DFT results

At the PBEsol level, D024 HfPd3 (space group P63/mmc) shows an atomic volume of 15.5 Å3/atom. Measurements on it find a volume of 15.57 Å³/atom (diffraction).
At the MACE-MPA-0 (machine-learned potential) level, RhCoPt2 (space group C2/m) shows an atomic volume of 14.4 Å3/atom.
At the SevenNet-l3i5 (machine-learned potential) level, Cs2AlGaS4 (space group C2) shows an atomic volume of 32.9 Å3/atom.
At the MACE-MPA-0 (machine-learned potential) level, TiNb (space group I41/amd) shows an atomic volume of 17.6 Å3/atom.
According to r2SCAN, Pd4GeSi (space group P-6) has an atomic volume of 14.6 Å3/atom.
According to EAM (force field), L11 NiCu has an atomic volume of 11.3 Å3/atom.
At the MACE-MPA-0 (machine-learned potential) level, Ni2GeSi (space group P21) shows an atomic volume of 12.1 Å3/atom.
At the PET-OMAD-S (machine-learned potential) level, Pb2SeS (space group P4/mmm) shows an atomic volume of 27.1 Å3/atom.
According to PBE, silver subfluoride (Ag2F) has an atomic volume of 15.5 Å3/atom. Experiment gives it a volume of 14.56 Å³/atom (diffraction).
According to CHGNet 0.3.0 (machine-learned potential), zinc-blende GaP (space group F-43m) has an atomic volume of 20.8 Å3/atom. As measured, it has a volume of 20.24 Å³/atom (diffraction).
According to SevenNet-0 (machine-learned potential), Hf2SiGeO8 (space group P-1) has an atomic volume of 10.7 Å3/atom.
According to r²SCAN+rVV10, SnCuO2 (space group P4mm) (remark: doubtful: it relaxed to a cell whose proportions differ from the given one's by over 8%) has an atomic volume of 15.7 Å3/atom.